First-principles data

| Formula | Space group | Case | Functional | Remark | Result | expt. |
|---|---|---|---|---|---|---|
| IrPtGe | F-43m | neutral Ge-on-Pt antisite defect, 24-atom simulation cell | r²SCAN+SOC | - | near-Fermi-level density of states (DOS, window half-width ≈ 0.4 eV) 0.271 states/eV per atom | - |
| SiGe3C4 | Amm2 | - | N12 | - | vL (polycrystal) 8.441 km s⁻¹; polycrystalline transverse sound velocity 5.124 km s⁻¹; elastic Debye temperature θD 740.4 K | - |
| Fe5Co3B4 | Amm2 | - | r²SCAN | - | near-Fermi-level density of states (DOS, window half-width ≈ 0.4 eV) 0.547 states/eV per atom; spin polarisation in the vicinity of the Fermi level -53.96 %; highest spin moment of any atom 2.635 μ_B | - |
| Cd4HgSSe4 | Imm2 | - | PET-OMat-S (machine-learned potential) | - | lowest q = 0 optical phonon frequency ν_opt (minus sign if imaginary) 24.69 cm⁻¹ | - |
| ZrCoSi3(100) surface | Cmmm | film thickness 3.8 Å | PBEsol+SOC | doubtful: it includes the strain energy of another functional's geometry | surface energy per unit area 2.02 J/m2 | - |
| Sn2Si3 | Cm | Sb substituting for Sn (site 1 of 4), 1 in 12 | HSE06 | doubtful: it includes the strain energy of another functional's geometry | substitutional energy 0.77 eV | - |
| Au6AgSn | P-6m2 | neutral Ag self-interstitial, 24-atom simulation cell | r²SCAN | - | maximum host-atom displacement Δr_max 0.736 Å | - |
| Sc8ZrN6 | R-3 | - | OFR2 | doubtful: it includes the strain energy of another functional's geometry | formation energy per atom -1.75 eV/atom | - |
| CaPt7Sb2P2 | I4/mmm | neutral Sb-on-Pt antisite (6-fold site), 24-atom cell | mBEEF | doubtful: the average over energy may be far from the value at the Fermi level itself, and can even change the other way | near-Fermi-level density of states (DOS, window half-width ≈ 0.4 eV) 0.356 states/eV per atom | - |
| HfCoAl | P31m | neutral Co vacancy (6-fold site), 27-atom cell, from the pure elements | vdW-DF-cx | doubtful: it includes the strain energy of another functional's geometry | formation energy E_f 1.01 eV | - |
| V3W6Cr2 | - | (110) film, about 8 Å thick (on the ordered crystal's own axes), with Fe for the outermost Cr | r²SCAN | - | near-Fermi-level density of states (DOS, window half-width ≈ 0.2 eV) 0.733 states/eV per atom; spin polarisation in the vicinity of the Fermi level 5.91 %; highest spin moment of any atom 2.960 μ_B | - |
| MnCo5Ga4(110) surface | P4/mmm | film thickness 8.0 Å | MACE-MPA-0 (machine-learned potential) | - | surface energy per unit area 1.63 J/m2 | - |
| Rh3PtGa2 | P2/m | neutral Rh vacancy defect (12-fold site), 24-atom cell, chemical potentials of the pure elements | r²SCAN+rVV10 | doubtful: it includes the strain energy of another functional's geometry | formation energy E_f 1.40 eV | - |
| Pb12S10TeSe | C2/m | - | HSE06 | - | computed electronic band gap 0.89 eV | - |
| BaPdP | P-6m2 | neutral Ba-on-Pd antisite defect, 24-atom simulation cell | PBEsol | doubtful | near-Fermi-level density of states (DOS, window half-width ≈ 0.4 eV) 0.379 states/eV per atom | - |
| BaScAs | P4/nmm | substitutional Sb on the As site, 1/8 substitution | r²SCAN | - | cell length a 4.382 Å; unit cell dimension c 10.75 Å; average of the 4 shortest interatomic distances from the doping site 2.954 Å; per-atom volume change ΔV/V0 1.495 % | - |
| ordered In0.5Al0.5P0.5As0.5 | I212121 | neutral P vacancy defect, 32-atom simulation cell | vdW-DF2 | - | computed gap between the highest occupied and lowest unoccupied levels 0.000 eV | - |
| VPd2(100) surface | Immm | film thickness 6.7 Å | PBEsol | - | surface energy per unit area 2.40 J/m2 | - |
| BaNb2O6 | Pbam | - | HSEsol | - | computed electronic band gap 4.09 eV | BaNb2O6 (C2221): band gap = 3.84 eV (powder, diffuse reflectance) |
| HfTiTe4 | P2/m | sheet, 3 layers | r²SCAN+D3(BJ) | - | average nearest-neighbor distance ⟨dNN⟩ 2.802 Å; height difference Δz between the highest and lowest atoms 16.90 Å; average layer-to-layer distance 6.698 Å | - |
| Al7As6Sb | R3m | neutral interstitial H, 42-atom simulation cell | HSE06 | - | computed widest DOS gap near the Fermi level EF 1.266 eV; computed gap between the highest occupied and lowest unoccupied levels 0.000 eV | - |
| TiWP2 | P-3m1 | substitutional Mo on the W site, 1/9 substitution | HISS | - | near-Fermi-level density of states (DOS, window half-width ≈ 0.4 eV) 0.307 states/eV per atom | - |
| GeSi5 | P-6m2 | substitutional As on the Si site (site 2 of 5), 1/40 substitution | HSE06 | doubtful: it includes the strain energy of another functional's geometry | substitutional energy 0.52 eV | - |
| Ga2AlB3As6 | Cm | - | HSE06 | - | computed widest DOS gap near the Fermi level EF 1.084 eV; computed gap between the highest occupied and lowest unoccupied levels 1.084 eV | - |
| TiRh2Al | I4/mmm | - | PBEsol | - | cell volume per atom 13.8 Å³ per atom | - |
| GdGa2 | P6/mmm | - | MACE-MPA-0 (machine-learned potential) | - | cell volume per atom 21.6 Å³ per atom | volume = 21.30 Å³/atom (diffraction) |
| Ir2Ni8Zn(001) surface | C2/m | film thickness 10.9 Å | SevenNet-0 (machine-learned potential) | - | surface energy per unit area 2.56 J/m2 | - |
| BaSO4 | Pnma | neutral Ba vacancy, 48-atom cell, from the pure elements | r²SCAN | - | formation energy E_f 12.37 eV | - |
| Zn8Se4TeS3 | R3m | - | SevenNet-0+D3(BJ) (machine-learned potential) | - | c44 18.02 GPa; highest phonon frequency at q = 0 for the cell used in the calculation 265.2 cm⁻¹; energy of mixing ΔE_mix (reference states: Zn2SeTe and Zn2SeS, both in space group R3m) 14.23 meV atom⁻¹; ν_VRH 0.357; vL (polycrystal) 4.321 km s⁻¹; polycrystalline transverse sound velocity 2.039 km s⁻¹ | - |
| Y2ZrN3(10-10) surface | P-3m1 | film thickness 5.8 Å | HSE06 | - | computed electronic band gap 0.00 eV | - |
| RbSnCl3 | P21/m | - | HSE06 | - | computed minimum vertical band gap 3.905 eV | - |
| RbFeO6I(11-20) surface | P312 | film thickness 10.1 Å | rMS-RPBEl | - | electron affinity χ 5.76 eV | - |